DFT results

rVV10 predicts that CaGe₂As₂ in R3̄m has an elastic constant C33 of 57.52 GPa, an elastic constant C44 of 33.83 GPa and a Poisson's ratio (Voigt–Reuss–Hill average) of 0.213.

DFT (r2SCAN) predicts that Ga₃ZnMo₂Ta₄ in Amm2 has a mean atomic volume of 15.9 Å³/atom.

PET-OMat-S (machine-learned potential) gives a neutral Pd vacancy (next to 4 Cu, 2 Hf and 6 Pd) in HfPd5Cu2 in C2/m (32-atom cell, from the pure elements) an energy of formation of 1.81 eV.

hybrid DFT (HSE06) gives the (100) face of In₂Cu₂Sb in C2/m (12.9 Å thick film) a calculated bandgap of 0.00 eV.

hybrid DFT (HSE06) gives Bi_Cu in L11 CuPt in R3̄m (site fraction 1/16) an average DOS within approximately ±0.4 eV of the Fermi level of 0.348 states/eV per atom.

DFT (r2SCAN) gives the (100) surface of NiAg2Al4 in I4mm (5.7 Å film) (remark: doubtful: the cells may differ in a second way, such as a distortion that only some of them made, so their differences needn't come from the stated change) a work function Φ of 4.29 eV.

DFT-PBEsol gives CsAsF₄ in C2 a wavenumber of the lowest-lying optical phonon at the Brillouin zone centre (negative if imaginary) of 53.97 cm-1.

vdW-DF2 predicts that InMnCsCl₆ in P312 (remark: doubtful: it includes the strain energy of another functional's geometry) has an E_f of -1.53 eV per atom.

DFT-PBEsol gives a 2D slab of PtSnVS₆ in Cm (1 ML) (remark: doubtful: it includes the strain energy of another functional's geometry) an E_f of -0.50 eV per atom.

HSE12s gives Cd_Au (next to 7 Ag, 3 Au and 2 Sn) in Sn₂Ag₅Au₅ in C2/m (site fraction 1/15) an average DOS within approximately ±0.4 eV of the Fermi level of 0.234 states/eV per atom.

DFT-PBEsol predicts that a neutral Pd vacancy in PdNi3B2 in Fmm2 (36-atom cell, from the pure elements) has an energy of formation of 1.24 eV.

DFT (LDA) predicts that neutral Va_Ti (site 1 of 2) in GaTi₄C₂S in P6̄m2 (32-site supercell) has an average DOS within approximately ±0.4 eV of the Fermi level of 0.395 states/eV per atom.

DFT (LDA) predicts that half-Heusler GaLiSi has a mean atomic volume of 15.8 Å³/atom. Experiment gives it a volume of 18.83 Å³/atom (diffraction).

N12-SX predicts that the (010) face of arsenopyrite-type FeAsTe (9.1 Å thick film) has an ionisation energy of 5.32 eV.

PET-OMat-S (machine-learned potential) predicts that neutral Zr_Mo (site 1 of 3) in Mo₃TiZr₂N₆ in P312 (relative to the pure elements, supercell of 36 atoms) has an energy of formation of -1.95 eV.

hybrid DFT (HSE06) predicts that Zr_Zn in stannite ZnCu₂GeTe₄ (site fraction 1/4) (remark: doubtful: a missing or small moment may come from starting with too little spin, or none) has a net magnetic moment of the simulation cell (spin only) of 0.020 Bohr magnetons and a maximum atom-resolved spin moment of 0.003 Bohr magnetons.